Calculated properties

Calculations on rock-salt ScS with PBEsol yield a volume of 17 Å³ per atom. Experiment gives it a volume of 17.23 Å³/atom (diffraction).
With PBEsol, we obtain for 3R-YCuO2 a shear modulus (Hill average) of 35.53 GPa, a Young's modulus (Hill average) of 97.54 GPa, an elastic constant C11 of 188.9 GPa, an elastic constant C12 of 68.64 GPa and an elastic constant C13 of 94.72 GPa.
Calculations on yttrium gallium nitride (YGaN2) (P-4m2) with PBEsol yield an elastic constant C13 of 120.1 GPa, an elastic constant C33 of 171.8 GPa, an elastic constant C44 of 26.45 GPa, a Poisson's ratio (Hill average) of 0.391, a longitudinal speed of sound in a polycrystal of 5.814 km/s and a transverse speed of sound in a polycrystal of 2.462 km/s.
Calculations on the Cd-Au-Sn compound Cd2AuSn (F-43m) with PET-OMAD-S (machine-learned potential) yield a volume of 21 Å³ per atom.